Computed values

According to HSE06, Ac₂CeK₃Se₆ (space group C2/m) has a computed band gap of 3.16 eV.
According to r²SCAN+rVV10, MgCs₂Po₂ (space group Ibam) has a computed band gap of 2.01 eV.
At the HSE06 level, Na4Pa3TaN8 (space group R-3m) shows a computed band gap of 2.76 eV.
According to HSE06, Mo₂As₃P (space group Cm) has a computed band gap of 0.00 eV.
At the HSE06 level, NbHfSr₂O₆ (space group C2/m) shows a computed band gap of 0.51 eV.
At the HSE06 level, SrTlIO₆ (space group P312) shows a computed band gap of 3.27 eV.
At the r²SCAN level, Sn₄ZnRb₃ (space group Pmmn) shows a computed band gap of 0.00 eV.
According to HSE06, TiS (space group Pnma) has a computed band gap of 0.00 eV.
According to HSE06, Li2V3SbO8 (space group R-3m) has a computed band gap of 3.00 eV.
At the HSE06 level, NaK₆F₈ (space group P-31m) shows a computed band gap of 0.00 eV.
According to HSE06, BiVO₅P (space group P-1) has a computed band gap of 2.16 eV.
According to HSE06, GdSeCl (space group Pmmn) has a computed band gap of 3.32 eV.
According to HSE06, CuBi₂S₄ (space group Pnma) has a computed band gap of 0.00 eV.
According to r²SCAN+rVV10, MnCuTe₂ (space group P-4m2) has a computed band gap of 0.00 eV.
According to HSE06, Fe₂Cs₇O₈ (space group P2₁/c) has a computed band gap of 1.56 eV.
At the HSE06 level, C₁₀H₁₆N₂O₄ (space group P2₁) shows a computed band gap of 4.68 eV.
According to r²SCAN, Ga₃Zn₄CuCa₂ (space group P-4m2) has a computed band gap of 0.00 eV.
At the HSE06 level, MnCaN₃ (space group Cmcm) shows a computed band gap of 0.00 eV.
According to HSE06, CrSnP₂O₈ (space group P2₁/m) has a computed band gap of 1.83 eV.
At the HSE06 level, Tl3NpSb3Se8 (space group R-3m) shows a computed band gap of 0.52 eV.
According to HSE06, YSeF (space group P63/mmc) has a computed band gap of 2.71 eV.
When Mo2BaRb2O8 (R-3m) is measured, the optical gap is 4.4 eV (UV/Vis-NIR absorption edge). According to HSE06, Mo₂BaRb₂O₈ (space group R-3m) has a computed band gap of 6.03 eV.
According to HSE06, C₄H₅O₂N₃ (space group P2₁) has a computed band gap of 4.74 eV.
At the HSE06 level, CaB₂O(OH)₆·2H₂O (space group P-1) shows a computed band gap of 7.27 eV.
According to HSE06, LaCaNa₂F₈ (space group Pmmm) has a computed band gap of 0.00 eV.
According to r²SCAN+rVV10, KRbS₂ (space group P-62m) has a computed band gap of 1.82 eV.
At the HSE06 level, VNi₂BO₆ (space group Pnma) shows a computed band gap of 2.98 eV.
According to HSE06, FeH3C4PO4 (space group Cc) has a computed band gap of 4.82 eV.
In the lab, TiCaO3 (perovskite, Pnma) shows a band gap of 3.49 eV (commercial sample). At the HSE06 level, TiCaO₃ (space group Imma) shows a computed band gap of 3.75 eV.
At the HSE06 level, RbGaSe₂O₈ (space group P-3) shows a computed band gap of 5.30 eV.
At the r²SCAN level, Ca₂NAt (space group R-3m) shows a computed band gap of 2.31 eV.
At the HSE06 level, SnIn₂Br₆ (space group R3) shows a computed band gap of 2.69 eV.